* BaHfK$_{2}$SSe$_{3}$ (P1, no. 1): DD-RSH-CAM theoretical smallest direct gap 4.634 eV
* Ba$_{3}$Bi$_{4}$O$_{9}$ (R32, no. 155): GW (G0W0 from r2SCAN) theoretical smallest direct gap 2.495 eV
* GaLiSSe (I2$_{1}$2$_{1}$2$_{1}$, no. 24): GW (G0W0 from HSE06) theoretical smallest direct gap 4.476 eV
* BClN$_{2}$Zn$_{2}$ (C2/c, no. 15): HSE06 theoretical smallest direct gap 4.606 eV
* Ar (argon) (P6$_{3}$/mmc, no. 194), 3 GPa: rVV10 theoretical smallest direct gap 8.772 eV [expt.: Ar (solid, Fm-3m) at ambient pressure: band gap 14.16 eV]
* LiBaSF (P4/nmm): HSE06 theoretical smallest direct gap 4.647 eV
* O$_{8}$Si$_{2}$TiZr (Immm, no. 71), in the ZrTiGe$_{2}$O$_{8}$ lattice: DD-RSH-CAM+SOC theoretical smallest direct gap 4.033 eV
* beta-lithium antimonide: r2SCAN theoretical smallest direct gap 3.166 eV [expt.: Li3Sb (Fm-3m): smallest direct gap 3.1 eV (film, optical)]